When the (10-12) surface of C14 ScFe2 (P63/mmc) is calculated with r²SCAN, the work function is 3.3 eV.
We ran r2SCAN+rVV10 on InSbSe4 (P2/m, No. 10) and found that its density is 5.88 g/cm³, its energy above competing phases is 67 meV/atom and its cohesive energy is 3.05 eV/atom.
We ran r²SCAN on RbThF5 (Pbcm, No. 57) and found that its formation energy is -4.1 eV per atom.
We ran r²SCAN on Cu23Sn6 (Fm-3m) and found that its density is 8.82 g/cm³, its energy above competing phases is 63 meV/atom, its cohesive energy is 3.70 eV/atom and its states at Fermi level is 0.33 per eV per atom.
We ran r²SCAN on KZnP (P4/nmm, No. 129) and found that its volume is 22 Å³ per atom. Measurements on KZnP (P63/mmc) find a volume of 24.48 Å³/atom (diffraction).
When SrAu2S2 (I41/amd, No. 141) is calculated with HSEsol, the calculated band gap is 2.3 eV.
When YWN2 (Pnma, No. 62) is calculated with r²SCAN (remark: without scattering by electrons; metallic, and in good metals electrons carry most of the heat; the lattice part leaves out scattering by electrons, so may be too high), the lattice thermal conductivity along a at 300 K by the Boltzmann equation in r2SCAN is 17.79 W/(m K), the lattice thermal conductivity along b at 300 K by the Boltzmann equation in r2SCAN is 34.59 W/(m K), the lattice thermal conductivity along c at 300 K by the Boltzmann equation in r2SCAN is 16.99 W/(m K), the mean lattice thermal conductivity with one isotope of each element at 300 K by the Boltzmann equation in r2SCAN is 23.58 W/(m K) and the lattice thermal conductivity in its best direction at 300 K by the Boltzmann equation in r2SCAN is 34.59 W/(m K).
We ran r2SCAN+U+rVV10 on CrO(PO4) (P4/n, No. 85) and found that its formation energy is -2.1 eV per atom.
We ran AMSET without the carriers' screening of phonons (r2SCAN's bands fitted to HSE06's, with spin-orbit coupling) on CuHg2AlTe4 (I-4, No. 82) (temperature: 300, bands: hse06, carriers: electrons, doping: 19) and found that its Seebeck coefficient with 10¹⁹ electrons per cm³ at 300 K by AMSET is -61 μV/K, its peak power factor with electrons at 300 K by AMSET is 3.6 μW/(cm K²), its peak power factor with electrons at 300 K by AMSET along the best axis is 3.7 μW/(cm K²), its ratio of the best axis's peak power factor with electrons at 300 K by AMSET to the worst axis's at that doping is 1.1 and its peak figure of merit with electrons at 300 K for an assumed lattice is 0.10.
When Li8RhO6 (R-3, No. 148) is calculated with r²SCAN, the largest atomic moment is 0.55 μB and the magnetisation is 0.00 T.
We ran r²SCAN on MgPd2Si (Cmcm, No. 63) and found that its shear modulus is 50 GPa and its Young's modulus is 133 GPa.
When the (2-1-12) face of BiGaTeO6 (P312, No. 149) is calculated with r²SCAN, the surface energy is 1.0 J/m².